CuPt5P [P4/mmm], [100] axis strained uniaxially by +2.4% by r²SCAN → volume per atom 14.9 Å^3/atom
TiZrN2 [C2] by LDA → average DOS within approximately ±0.4 eV of the Fermi level 0.406 states/eV per atom
Co2Pd2Ni3 [Imm2] by PET-OMat-S (machine-learned potential) → bulk modulus 172 GPa
Ba2NiP2 [I4/mmm], at 2 GPa by PBEsol → magnetization M 0.12 μB per atom
C6H12N2O8 [P-1] by HSE06+D3 → volume per atom 8.8 Å^3/atom [expt.: volume = 8.99 Å³/atom (120 K, diffraction)]
MoTa2O8 [Cmmm] by LDA → average DOS within approximately ±0.4 eV of the Fermi level 0.173 states/eV per atom
Co3NbSi4 [R3] by GFN1-xTB (tight binding) → lowest Γ-point phonon frequency excluding acoustic modes (imaginary reported as negative) 89.01 cm⁻¹
Ga2CuFe [P4/mmm], [001] axis strained uniaxially by +1.2% by LDA (remark: doubtful: it relaxed to a cell whose proportions differ from the given one's by over 8%) → volume per atom 12.0 Å^3/atom
β-CdUO4 by BEEF-vdW → calculated band gap 1.88 eV
Ti4GaSn [P-6m2], +1% biaxial strain in the (0001) plane, other dimensions held by PBEsol → average DOS within approximately ±0.2 eV of the Fermi level 1.046 states/eV per atom, strain energy per atom 2.331 meV per atom, average in-plane stress (σ_xx + σ_yy)/2 (tensile > 0) 3.215 GPa
C6H9AlF3NO [P21/c] by RS-DDH → calculated band gap 6.70 eV
Fe2Pr2O3Se2 [I4/mmm], ε_biax = +1.5% in the (001) plane by v2-sregTM (remark: doubtful: the run may have ended in a false, metastable or unconverged electronic or spin state) → magnetization M 1.25 μB per atom
GaSe [I4/mmm] by r2SCAN+D3(BJ) → average DOS within approximately ±0.2 eV of the Fermi level 0.096 states/eV per atom
ZrHf3O8 [P-42m] by PBEsol → lowest Γ-point phonon frequency excluding acoustic modes (imaginary reported as negative) 82.97 cm⁻¹, average high-frequency dielectric constant 5.251, n_avg (long-wavelength limit, mean over directions) 2.292, double refraction (n_e − n_o) -0.109
Sr3BaS4 [P4/mmm] by SevenNet-l3i5 (machine-learned potential) → elastic stiffness c44 18.68 GPa, ν_H 0.275, v_L (polycrystal) 4.559 km/s, transverse elastic wave velocity in the polycrystal 2.538 km/s, Debye temperature Θ_D from the average sound velocity 272.5 K
MoNb4Ge3 [I4/mcm] by r²SCAN → volume per atom 16.3 Å^3/atom
TaIr7 [Fm-3m] by LDA → calculated band gap 0.00 eV
Mo3WSe8 [P-6m2], ε_biax = -3% in the (0001) plane by GFN1-xTB (tight binding) (remark: doubtful: it relaxed to a cell whose proportions differ from the given one's by over 8%) → hole effective mass (harmonic mean over directions) 1.120 m_e, strain energy per atom 19.25 meV per atom, average in-plane stress (σ_xx + σ_yy)/2 (tensile > 0) -5.446 GPa
Mg6FeGe2 [P-62m] by SCAN (remark: doubtful: the run may have ended in a false, metastable or unconverged electronic or spin state) → average DOS within approximately ±0.2 eV of the Fermi level 0.425 states/eV per atom, spin polarization P close to the Fermi level -19.31 %, maximum site-projected spin moment 2.608 μB
Zn4CoTi5 [P4/mmm] by HSE06 → calculated band gap 0.00 eV
Al2NAs [Pmma], keeping the Al2NP lattice by HSE06+D3 → calculated smallest valence-to-conduction band gap at the same k-point 0.762 eV
Ni5Te8 [C2/m] by r²SCAN → calculated band gap 0.00 eV
Ti6CoPt [I4/mmm], -2% biaxial strain in the (001) plane by r²SCAN → lattice constant a 4.246 Å, c 13.65 Å, mass density 7.305 g/cc, mean distance to the closest neighbouring atom 2.683 Å, minimum first-shell distance around Co 2.647 Å, longest Co–neighbour distance in the first coordination sphere 2.647 Å
Cd7S6Te [R-3m] by PBEsol → volume per atom 20.5 Å^3/atom